DFT results

Within PBE, rock-salt AlAs [Fm-3m] is found to have an atomic volume of 18.7 A^3/atom. In experiments on AlAs (F-43m), the volume is 22.67 Å³/atom (diffraction).
ordered Mo₃Si₀.₅Ge₀.₅ [F4₁32, cubic] (2 + 2 superlattice) was studied in LDA, where its atomic volume equals 14.4 A^3/atom.
InGaSbBi [P3m1] (3 + 3 superlattice) was studied in HSE06 (remark: doubtful: the step to a band edge, which was taken from another method's bands, may not hold here), where its computed bandgap energy equals 0.00 eV.
A two-dimensional crystal of CoTe₂ (two layers, turned 180°, Te over Te) was studied in MS2, where its density of electronic states g(E) within roughly 0.2 eV on either side of the Fermi level equals 0.433 states/eV per atom.
Within MACE-MPA-0+D3(BJ) (machine-learned potential), wurtzite AsGa is found to have an elastic stiffness coefficient c44 of 28.22 GPa.
HgS₂Se₂SiZn [C2, monoclinic] (1 + 1 superlattice) was studied in PET-OMAD-S (machine-learned potential), where its modulus of rigidity (Hill average) equals 20.69 GPa, its Hill Young's modulus E_H equals 52.94 GPa, its Γ-point frequency of the computational cell's topmost phonon branch equals 465.4 cm⁻¹, its isotropic Poisson ratio (VRH) equals 0.279, its polycrystalline P-wave velocity equals 3.532 km s⁻¹ and its transverse wave speed c_T in a polycrystalline solid equals 1.955 km s⁻¹.
Within HSE06@PBE, SSe₃SnZr [P3m1, trigonal] (1 + 1 superlattice) is found to have a computed bandgap energy of 1.21 eV.
AsPTa [P2/c, monoclinic] (2 + 2 superlattice) was studied in PBE, where its theoretical density equals 9.226 g/cc, its avg. NN distance r_NN equals 2.533 angstrom, its lattice parameter a equals 7.693 angstrom, its b-axis lattice constant equals 6.730 angstrom, its c equals 9.173 angstrom and its lattice angle β of the conventional cell equals 119.6 °.
TaNbCN [P3m1] was studied in r2SCAN, where its formation enthalpy equals -0.86 eV atom⁻¹.
Within RPBE+D3, a sheet of Bi2Te3 is found to have an IP of 4.55 eV.
Al4SbAs3 [P3m1] was studied in PBEsol, where its hole effective mass (harmonic mean over directions) equals 0.261 m₀, its modulus of rigidity (Hill average) equals 34.61 GPa, its Hill Young's modulus E_H equals 88.39 GPa, its elastic stiffness coefficient c11 equals 116.8 GPa, its elastic stiffness coefficient c12 equals 45.07 GPa and its elastic stiffness coefficient c13 equals 33.60 GPa.
Within TPSS, CdMg3Se2S2 [Cm] (1 + 1 superlattice) is found to have a CBM effective mass of 0.22 m₀.